Bi4Ti3O12 (Aea2): calculated and measured properties

### Band gap
| source | value | notes |
|---|---|---|
| HSE06 | 3.94 eV | calculated |
| r²SCAN | 2.91 eV | calculated |
| G0W0 with spin-orbit coupling | 3.87 eV | calculated |
| r²SCANh | 3.73 eV | calculated |
| DD-r²SCANH with spin-orbit coupling | 3.80 eV | calculated |
| r²SCAN+rVV10 | 2.87 eV | calculated |
| lab | 3.33 eV | orthorhombic layered perovskite (Aurivillius), powder, UV-vis diffuse reflectance spectroscopy |

### Density
| source | value | notes |
|---|---|---|
| r²SCANh | 7.99 g/cm³ | calculated |
| r²SCAN | 7.93 g/cm³ | calculated |
| r²SCAN+rVV10 | 8.09 g/cm³ | calculated |
| HSE06 | 7.9 g/cm³ | calculated |
| lab | 7.85 g/cm³ | orthorhombic |